Calculated properties

Task: estimate the LAK result for B2PSb [R3m] (-1% [11-20] uniaxial strain).
Answer: theoretical band gap 0.58 eV

Q: What does HSE06 give for TaNbV3Al [R3m]?
A: The theoretical band gap is 0.00 eV.

Task: estimate the DD-r²SCANH result for KBiHf2O6 [P4mm].
Answer: theoretical band gap 5.34 eV

Task: estimate the AM05 result for Mn2InP2 [Cmmm] (on the lattice of Mn2InB2).
Answer: theoretical band gap 0.00 eV

Q: What does HSE06 give for ordered Sn0.2Ge0.8 [Imma] (+2.4% biaxial strain parallel to (100), zero out-of-plane strain)?
A: The theoretical band gap is 0.00 eV.

Experimentally, CaTa2O6 (phase not stated) has a band gap of 4.0 eV.
Task: estimate the PBE0 result for CaTa2O6 [C2/m].
Answer: theoretical band gap 6.48 eV

Q: What does HSE06 give for Cs2NaRhF6 [Fm-3m] (+4.5% biaxial strain parallel to (001), zero out-of-plane strain)?
A: The theoretical band gap is 4.32 eV.

Q: What does AM05 give for stannite Cu2CdGeTe4 (-0.8% [001] uniaxial strain)?
A: The theoretical band gap is 0.00 eV.

Task: estimate the SOGGA result for Sr2LaFe3O9 [P-3m1].
Answer: theoretical band gap 0.00 eV

Task: estimate the PBEsol+D3 result for CaMg2Ag2 [I4/mmm] (+2% biaxial strain parallel to (100), zero out-of-plane strain).
Answer: theoretical band gap 0.00 eV

Task: estimate the HSE12 result for LaPt2Zn2 [Fmmm].
Answer: theoretical band gap 0.00 eV

Q: What does HSE06 give for CuBSSe [I2_12_12_1]?
A: The theoretical band gap is 2.58 eV.

Q: What does PBEsol give for CdZn3Se3Te [P3m1] (-0.75% [11-20] uniaxial strain)?
A: The theoretical band gap is 0.00 eV.

Q: What does r²SCAN+D3(BJ) give for RbCdYBr5Cl [P1]?
A: The theoretical band gap is 3.98 eV.

Task: estimate the r²SCAN+D3(BJ)-ATM result for Sr2HfO4 [Pbam] (-3% biaxial strain in the (001) plane).
Answer: theoretical band gap 3.92 eV

Q: What does HISS+SOC give for BaSnSb2O8 [P-3m1]?
A: The theoretical band gap is 4.04 eV.

When La3InO (Pm-3m) is measured, the band gap is 0 eV (perovskite, a metal, no gap).
Task: estimate the HSE06 result for antiperovskite La3InO.
Answer: theoretical band gap 0.00 eV

Experiment gives Zr2Ir (I4/mcm) a band gap of 0 eV (a metal, no gap).
Task: estimate the PBEsol result for Zr2Ir [I4/mcm].
Answer: theoretical band gap 0.00 eV

Q: What does LDA give for InGaAlN3 [Cm] (+1.6% biaxial strain parallel to (010), zero out-of-plane strain)?
A: The theoretical band gap is 1.20 eV.

Task: estimate the r²SCAN0 result for SrMg2N2 [P-3m1] (+2% biaxial strain parallel to (0001), zero out-of-plane strain).
Answer: theoretical band gap 3.83 eV

Task: estimate the AM05 result for ScPd2Ag [P4/mmm].
Answer: theoretical band gap 0.00 eV

Measurements on unstrained Cu (Fm-3m) find a band gap of 0 eV (a metal, no gap).
Task: estimate the LDA result for Cu [Fm-3m] (+1% uniaxial strain along [110]).
Answer: theoretical band gap 0.00 eV

Q: What does SOGGA11-X give for SrZrO3 [R-3c]?
A: The theoretical band gap is 7.50 eV.

Task: estimate the r²SCANh result for GaAl2NP2 [P3m1].
Answer: theoretical band gap 1.02 eV